{"compound": "tetragonal In3AgTi4", "space_group": "I4/mmm", "system": "neutral Va_Ag center, 32-atom cell", "method": "GGA-PBEsol", "density of states within about 0.4 eV of the Fermi level [states/eV per atom]": 1.065}
{"compound": "tetragonal AuNi8", "space_group": "I4/mmm", "system": "neutral Va_Ni center (next to 2 Au and 10 Ni), 27-atom cell", "method": "GGA-PBEsol", "density of states within about 0.4 eV of the Fermi level [states/eV per atom]": 1.517, "spin polarisation near the Fermi level [%]": -63.13, "net spin moment of the cell [μB]": 13.63, "largest spin moment on one atom [μB]": 0.652}
{"compound": "Cs2CrF6", "system": "(110) film, about 13 Å thick", "method": "r²SCAN", "ionization energy [eV]": 6.55}
{"compound": "KHgC2N2I", "space_group": "Cmcm", "system": "Al substituting for Hg, 1 in 6", "method": "HSE", "theoretical widest gap near the Fermi level [eV]": 3.247, "theoretical gap between filled and empty levels [eV]": 0.000}
{"compound": "hexagonal Bi2Ca3Sb", "space_group": "P63/mcm", "method": "r²SCAN", "theoretical gap between filled and empty levels [eV]": 0.000}
{"compound": "monoclinic Pt6ScY5", "space_group": "C2/m", "method": "HISS", "density of states within about 0.4 eV of the Fermi level [states/eV per atom]": 0.457}
{"compound": "orthorhombic In3Rh", "space_group": "Pnma", "method": "optPBE-vdW", "density of states within about 0.4 eV of the Fermi level [states/eV per atom]": 0.459}
{"compound": "FeAl", "space_group": "Imma", "method": "SCAN+rVV10", "density of states within about 0.2 eV of the Fermi level [states/eV per atom]": 0.601, "mean Fermi velocity [10⁵ m/s]": 3.734, "spin polarisation near the Fermi level [%]": -55.24, "largest spin moment on one atom [μB]": 2.351, "measured": "FeAl (Pm-3m): ordered moment = 0 μB (for Fe)"}
{"compound": "rhombohedral NbCu3SeTe3", "space_group": "R3m", "system": "Sb_Se center, 1 in 4", "method": "HSE", "theoretical widest gap near the Fermi level [eV]": 1.399, "theoretical gap between filled and empty levels [eV]": 0.000}
{"compound": "Hg2Zn6S5Se3", "space_group": "P3m1", "method": "M06-HF", "theoretical widest gap near the Fermi level [eV]": 5.935, "theoretical gap between filled and empty levels [eV]": 5.935}
{"compound": "Co9Nb2Ta", "system": "(0001)-oriented film, about 12 Å thick (on the ordered crystal's own axes), with Ir for the outermost Co", "method": "GGA-PBEsol", "work function [eV]": 5.24}
{"compound": "orthorhombic CuPd2Pt(001)", "space_group": "Cmcm", "system": "5.7 Å film", "method": "r²SCAN", "surface energy [J/m2]": 1.80}
{"compound": "orthorhombic CoAsS(010)", "space_group": "Pmn21", "system": "9.1 Å film", "method": "r²SCAN", "surface energy [J/m2]": 1.88}
{"compound": "cubic Zn7Pd", "space_group": "Fm-3m", "system": "neutral Pd_Zn center (next to 2 Pd and 10 Zn), 32-atom cell, Pd-rich", "method": "r2SCAN+rVV10", "remark": "doubtful", "formation energy [eV]": -1.61}
{"compound": "tetragonal ordered PbS0.2Se0.6Te0.2", "space_group": "I4mm", "method": "PET-OMat-S (machine-learned potential)", "remark": "without LO-TO splitting", "highest zone-center phonon frequency [cm-1]": 188}
{"compound": "trigonal ordered Ga0.5Al0.5Se0.875S0.125", "space_group": "P3m1", "system": "neutral Se_Ga center (site 1 of 4), 48-atom cell", "method": "HSE06+D3(BJ)", "remark": "doubtful", "net spin moment of the cell [μB]": 0.500, "largest spin moment on one atom [μB]": 0.196}
{"compound": "rhombohedral BaSb2B2O7", "space_group": "R32", "system": "Hf_Sb center, 1 in 8", "method": "HSE", "remark": "doubtful: it includes the strain energy of another functional's geometry", "substitution energy [eV]": -2.50}
{"compound": "cubic WSTe", "space_group": "F-43m", "method": "r2SCAN+SOC", "density of states within about 0.4 eV of the Fermi level [states/eV per atom]": 0.572}
{"compound": "rhombohedral SnAlS2(11-20)", "space_group": "R-3m", "system": "5.2 Å film", "method": "GGA-PBEsol", "work function [eV]": 5.08}
{"compound": "monoclinic ordered Zn0.75Hg0.25S0.25Se0.75", "space_group": "Pm", "method": "GGA-PBEsol", "bulk modulus [GPa]": 63}
{"compound": "Pb2TaRuO6", "space_group": "R-3", "method": "r²SCAN", "volume [Å³/atom]": 12.8}
{"compound": "rhombohedral LaFAt2", "space_group": "R3m", "system": "S_At center (site 1 of 2), 1 in 14", "method": "rVV10", "substitution energy [eV]": 0.97}
{"compound": "Mg2MnI4Br2", "space_group": "C2/m", "method": "r2SCAN+rVV10", "net magnetic moment [μB/atom]": 0.56}
{"compound": "SrRhZn", "space_group": "P4/nmm", "system": "(100) surface, 4.5 Å film", "method": "HSE03", "remark": "doubtful", "density of states within about 0.2 eV of the Fermi level [states/eV per atom]": 0.467}
{"compound": "Ni3Pt3Co", "system": "(010)-oriented film, about 7 Å thick (on the ordered crystal's own axes)", "method": "GGA-PBEsol", "net magnetic moment [μB/atom]": 0.73}
{"compound": "triclinic OsLa6I10", "space_group": "P-1", "method": "N12-SX", "theoretical widest gap near the Fermi level [eV]": 1.442, "theoretical gap between filled and empty levels [eV]": 0.870}
{"compound": "Sr2Pt4NiGe3", "space_group": "P-4m2", "system": "Ga substituting for Pt (site 2 of 3), 6.25% Ga", "method": "r²SCAN", "lattice constant a [Å]": 4.334, "lattice constant c [Å]": 10.21, "mean distance from the doped site to its 4 nearest neighbours [Å]": 2.570, "change in volume per atom [%]": 0.160}
{"compound": "trigonal Zn4Pd2Pt3", "space_group": "P-3m1", "method": "GGA-PBEsol", "volume [Å³/atom]": 14.0}
{"compound": "orthorhombic GaPd4La", "space_group": "Cmmm", "system": "Sn_Ga center, 12.5% Sn", "method": "r2SCAN+D3(BJ)-ATM", "density of states within about 0.4 eV of the Fermi level [states/eV per atom]": 0.358}
{"compound": "trigonal ordered In0.375Ga0.625Se0.5S0.5", "space_group": "P3m1", "system": "As_Se center (site 2 of 4), 1 in 12", "method": "MS1", "remark": "doubtful: the moment doesn't fit the electron count, so bands are partly filled on this k-mesh", "net spin moment of the cell [μB]": 0.622, "largest spin moment on one atom [μB]": 0.165}
{"compound": "rhombohedral WNb2TaS8", "space_group": "R3m", "system": "Br_S center (site 5 of 8), 1 in 24", "method": "OFR2", "density of states within about 0.4 eV of the Fermi level [states/eV per atom]": 0.505}
{"compound": "AgLaCs2I6", "system": "(10-10)-oriented film, about 7 Å thick, with Br for the outermost I", "method": "HSE", "theoretical smallest direct gap [eV]": 3.757}